Calculated properties

With HSE06 hybrid DFT, we obtain for tetragonal OsLaSi3 (I4mm) a calculated band gap of 0.00 eV.
With EAM (force field), we obtain for tetragonal AuPt2Mo (P4/mmm) a bulk modulus of 190 GPa.
Calculations on orthorhombic V2Ta2CN3 (Pmm2) with SCAN (remark: doubtful: the average over energy may be far from the value at the Fermi level itself, and can even change the other way) yield a density of states within about 0.2 eV of the Fermi level of 0.429 states/eV per atom.
Calculations on tetragonal Mg2RbCsP2 (P4mm) with vdW-DF3-opt1 yield a calculated smallest direct gap of 1.530 eV.
Calculations on trigonal CuCo2Nb3 (P-3m1) (+2% uniaxial strain along [11-20]) with optB88-vdW yield a calculated band gap of 0.00 eV.
With r2SCAN0, we obtain for 1T-HfSe2 (P-3m1) (at 2 GPa) a calculated band gap of 1.74 eV. Experiment gives HfSe2 (1T octahedral layered, P-3m1) at ambient pressure a band gap of 1.13 eV.
Calculations on tetragonal HgNaCsSe2 (I-4m2) with GGA-PBEsol yield a formation energy of -0.83 eV/atom.
Calculations on trigonal Zr2S2SeTe (P3m1) (+0.5% biaxial strain in the (0001) plane) with r2SCAN+D3(BJ) yield a density of states within about 0.2 eV of the Fermi level of 0.224 states/eV per atom, an energy relative to the unstrained cell of 0.345 meV/atom and a mean in-plane stress, positive in tension of 0.587 GPa.
Calculations on tetragonal BeK2GeTe4 (I-4) (+2% biaxial strain in the (001) plane) with GGA-PBEsol (remark: without LO-TO splitting) yield a highest zone-center phonon of 446 cm-1.
With GGA-PBEsol, we obtain for RhPt3 (Pmmm) a density of states within about 0.2 eV of the Fermi level of 1.826 states/eV per atom, a mean Fermi velocity of 3.278 10⁵ m/s, a Drude plasma energy (mean over directions) of 7.912 eV, a resistivity times mean free path, ρλ (mean over directions) of 3.511 10⁻¹⁶ Ω m² and an energy relative to the Pm-3m structure of 3.15 meV/atom.
Calculations on tetragonal Ga2PdRu (P4/mmm) with GGA-PBEsol (remark: doubtful) yield a mean Fermi velocity of 5.405 10⁵ m/s.
With r2SCAN meta-GGA, we obtain for tetragonal CuFr5O2Se (P4/mmm) a density of 6.145 g/cm³, a mean distance to the nearest neighbour of 2.723 Å, a lattice constant a of 6.032 Å, a lattice constant c of 9.578 Å and a mean distance from the Se site to its 12 nearest neighbours of 4.058 Å.